{"formula": "NaTlTeSe4", "sg": "No. 8", "xc": "HSE06", "calculated smallest valence-to-conduction band gap at the same k-point [eV]": 1.407}
{"formula": "V-Pd compound VPd3", "sg": "No. 221", "xc": "HSE06", "density of electronic states g(E) within roughly 0.4 eV on either side of the Fermi level [states/eV per atom]": 0.785, "spin polarization around the Fermi energy [%]": 31.57, "largest on-site spin moment [μ_B]": 2.229}
{"formula": "normal spinel magnesium aluminium oxide", "case": "-1.5% uniaxial strain along [111]", "xc": "GGA-PBEsol", "calculated band gap E_g [eV]": 5.21}
{"formula": "HgP2 (mercury phosphide)", "sg": "No. 33", "xc": "r²SCAN", "static dielectric constant": 15.5}
{"formula": "AuPt2", "sg": "P-3m1", "case": "on the lattice of IrPt2", "xc": "HSE06", "density of electronic states g(E) within roughly 0.2 eV on either side of the Fermi level [states/eV per atom]": 0.793, "mean Fermi velocity ⟨v_F⟩ [10⁵ m/s]": 7.101}
{"formula": "RhPdAs (rhodium palladium arsenide)", "sg": "No. 129", "xc": "HSE06", "calculated band gap E_g [eV]": 0.00}
{"formula": "Ba2SiS4", "sg": "Ama2", "xc": "r²SCAN", "directional harmonic mean hole mass ⟨1/m_h*⟩⁻¹ [mₑ]": 1.305}
{"formula": "CdI2-type hafnium(IV) sulfide", "case": "-0.75% biaxial strain in the (0001) plane", "xc": "r2SCAN+D3(BJ)", "minimum optical phonon frequency ω_min at the Γ point (imaginary modes negative) [cm-1]": 161.3, "mean κ_lat (T = 300 K) [W/m-K]": 14.94, "lattice thermal conductivity κ_⊥ (normal to c) at 300 K [W/m-K]": 21.03, "phonon thermal conductivity along the c-axis at 300 K [W/m-K]": 2.755, "mean κ_lat of the monoisotopic crystal at T = 300 K [W/m-K]": 15.06}
{"formula": "Cs3AuI2 (cesium gold iodide)", "sg": "No. 139", "xc": "PET-MAD-S 1.6 (machine-learned potential)", "volume per atom [Å3/atom]": 54.9}
{"formula": "In2Ga2BN5", "sg": "No. 160", "xc": "r²SCAN", "volume per atom [Å3/atom]": 11.9}
{"formula": "PdGeS4", "sg": "No. 12", "xc": "DD-r2SCANH", "calculated band gap E_g [eV]": 1.03}
{"formula": "orthorhombic CuGeO3", "sg": "Pmma", "case": "-1% biaxial strain in the (001) plane", "xc": "MACE-MPA-0+D3(BJ) (machine-learned potential)", "remark": "not the ground state", "total energy per atom referenced to zero strain [meV atom⁻¹]": 1.092, "average of the two in-plane principal stresses (tension taken as positive) [GPa]": -1.465}
{"formula": "Si5CGe4", "sg": "No. 160", "xc": "SevenNet-l3i5 (machine-learned potential)", "G_VRH [GPa]": 36.76, "Young's modulus (Voigt–Reuss–Hill average) [GPa]": 95.96, "single-crystal elastic constant C11 [GPa]": 116.3, "single-crystal elastic constant C12 [GPa]": 55.53, "single-crystal elastic constant C13 [GPa]": 57.54, "single-crystal elastic constant C33 [GPa]": 180.1}
{"formula": "SrAg", "sg": "R-3m", "xc": "GGA-PBEsol", "volume per atom [Å3/atom]": 35.1, "expt.": "SrAg (Pnma): volume 31.59 Å³/atom (diffraction)"}
{"formula": "Heusler VFe2Si", "case": "at 7.5 GPa", "xc": "GGA-PBEsol", "magnetization M [μ_B/atom]": 0.19}
{"formula": "Hf2PtPd", "sg": "Amm2", "xc": "r²SCAN", "density of electronic states g(E) within roughly 0.2 eV on either side of the Fermi level [states/eV per atom]": 0.508, "mean Fermi velocity ⟨v_F⟩ [10⁵ m/s]": 3.883, "direction-averaged ω_p [eV]": 3.846, "ρ × λ (directional average) [10⁻¹⁶ Ω m²]": 16.86}